Simulation summary

Measurements on Li3N (P6/mmm) find a formation enthalpy of -164.6 kJ/mol (298 K). Li3N [P6/mmm] was studied in r2SCAN+D3, where its formation energy equals -0.50 eV/atom. Measurements on K2WO4 (C2/m) find a volume of 18.36 Å³/atom (diffraction). Within revPBE, K2WO4 [C2/m] is found to have a volume of 20.7 Å³/atom.